DFT results

crystal & space group & system & method & remark & CBM depth below vacuum [eV] & observed \\
\hline
Ag4WO4 & I4/mmm & (001) surface, 9.7 Å film & DFT-LDA & - & 4.23 & - \\
Pb$_2$SSe(11$\bar{2}$0) slab & P3m1 & 8.4-Å-thick slab & TPSS & - & 3.51 & - \\
beta-HfNI & - & 2D form, 2-layer slab & DFT-LDA & - & 4.33 & - \\
Bi$_2$InSbTe$_6$ & Pm & 2D form, 2-layer slab & r2SCAN+D3(BJ) & doubtful & 4.96 & - \\
KLaHf$_2$O$_6$(100) slab & Imm2 & 8.8-Å-thick slab & GGA-PBE & doubtful: the cells may differ in a second way, such as a distortion that only some of them made, so their differences needn't come from the stated change & 2.46 & - \\
cubic AlN(110) slab & F$\bar{4}$3m & 10.8-Å-thick slab & RPBE & - & 2.78 & AlN (phase not stated): electron affinity 1.9 eV (clean surface, approximate) \\
CaMg$_2$Sb$_2$(0001) slab & P$\bar{3}$m1 & 14.9-Å-thick slab & GGA-PBE & - & 2.36 & - \\
Na$_4$H$_3$F(110) slab & P4/mmm & 4.8-Å-thick slab & DFT-LDA & - & 1.39 & - \\
Mg$_3$Cd$_3$S$_3$Te$_2$Se(10$\bar{1}$0) slab & P31m & 6.5-Å-thick slab & RPBE & - & 3.32 & - \\
Ga$_5$AsSb$_4$(100) slab & Imm2 & 8.7-Å-thick slab & GGA-PBE & - & 3.99 & - \\
W$_2$Se$_3$S & Cm & 2D form, 1 ML & DFT-LDA & doubtful & 3.63 & - \\
SnGe5 & C2/m & (110) surface, 7.9 Å film, hydrogen-capped & HSEsol & - & 3.33 & - \\
InGaS2 & - & sheet & HSE06@PBE & - & 3.92 & - \\
InSe & R3m & 2D form, 3-layer slab & DFT-LDA & - & 5.03 & InSe (layered, R3m): electron affinity 4.45 eV (few layers) \\
α-SnO & P4/nmm & sheet, 2 layers & DFT-LDA & - & 3.95 & SnO (P4/nmm): electron affinity 3.8 eV (printed film about 4 nm thick, UPS) \\
TiWO$_5$(100) slab & Pmn2$_1$ & 7.6-Å-thick slab & revPBE & - & 4.52 & - \\